DFT results

Rh₂SbY₂ (space group Immm)
functional: PBEsol
E_f: -0.91 eV/atom

Br₆F₃Lu₂Y (space group C2/m)
functional: r2SCAN+D3(BJ)
E_f: -3.00 eV/atom

LuMn₃Ti₂ (space group P4/mmm)
functional: MACE-MPA-0 (machine-learned potential)
E_f: -0.07 eV/atom

LiNaSe (space group F4̄3m)
functional: RPA@r2SCAN
E_f: -1.32 eV/atom

Ge₂PbSi₇ (space group R3m)
functional: HSE06
remark: doubtful: it includes the strain energy of another functional's geometry
E_f: 0.15 eV/atom

Mo₂NbPt (space group P4/mmm)
functional: r2SCAN
E_f: -0.16 eV/atom

TaNb3CN (space group Cm)
functional: OFR2
remark: doubtful: it includes the strain energy of another functional's geometry
E_f: -0.71 eV/atom

S₂Se₄V₃ (space group P3̄m1)
functional: r2SCAN+D3(BJ)
E_f: -0.92 eV/atom

AgCdScY (space group F4̄3m)
functional: PET-OMat-S (machine-learned potential)
E_f: -0.31 eV/atom

Ga2TaSbO8 (space group Cmmm)
functional: SevenNet-l3i5 (machine-learned potential)
E_f: -1.97 eV/atom

MgMnSn (space group P4/nmm)
functional: optPBE-vdW
E_f: -0.04 eV/atom

Lu2PtAl3 (space group R-3m)
functional: r2SCAN
E_f: -0.87 eV/atom

Fe₅W₃ (space group P4/mmm)
functional: PBEsol
E_f: 0.08 eV/atom

Cu2CdSiSSe3 (space group Cm)
functional: PBEsol
E_f: -0.41 eV/atom

N₂TiZn (space group P3m1)
functional: PET-OMAD-S (machine-learned potential)
E_f: -0.96 eV/atom

BaPb3-type Al₃Y
functional: vdW-DF-cx
E_f: -0.47 eV/atom
lab value: Al3Y (P63/mmc): formation enthalpy = -0.4809 eV/atom (Calvet calorimetry)

Ag₂BC₂ (space group I4/mmm)
functional: optB86b-vdW
E_f: 1.17 eV/atom

F₆KLiZr (space group P312)
functional: HSE06
E_f: -3.58 eV/atom

BiMnRu₂ (space group Fm3̄m)
functional: r2SCAN+rVV10
E_f: 0.10 eV/atom

LaRuSi₃ (space group I4mm)
functional: PET-MAD-S 1.6 (machine-learned potential)
E_f: -0.72 eV/atom

InOScY₂ (space group P4/mmm)
functional: HSE06
remark: doubtful: it includes the strain energy of another functional's geometry
E_f: -1.51 eV/atom

Cr₁₀ReW (space group C2/m)
functional: PET-OMat-S (machine-learned potential)
E_f: 0.03 eV/atom

Ba₄Br₃H₄I (space group I4mm)
functional: PBEsol
E_f: -1.51 eV/atom

Hf4AgGaN2 (space group P-6m2)
functional: OFR2
remark: doubtful: it includes the strain energy of another functional's geometry
E_f: -1.13 eV/atom

AuLaScSi₂ (space group I4̄m2)
functional: HSE06
remark: doubtful: it includes the strain energy of another functional's geometry
E_f: -0.83 eV/atom

ZnCd3As8 (space group P-3m1)
functional: PBEsol
E_f: 0.09 eV/atom

LaPRu (space group P4/nmm)
functional: MACE-MPA-0 (machine-learned potential)
remark: doubtful: it relaxed to a cell whose proportions differ from the given one's by over 8%
E_f: -1.02 eV/atom

GaNiRu₂ (space group P4/mmm)
functional: r2SCAN
E_f: -0.06 eV/atom

N₄TaTiV₂ (space group Pmm2)
functional: PBEsol
E_f: -1.38 eV/atom

CoNb₂ (space group I4/mmm)
functional: PET-OMat-S (machine-learned potential)
E_f: 0.00 eV/atom

Cu₃Ga₄Ti (space group P4/mmm)
functional: r2SCAN
E_f: -0.15 eV/atom

AgZr₄ (space group I4/mmm)
functional: SG4
E_f: -0.06 eV/atom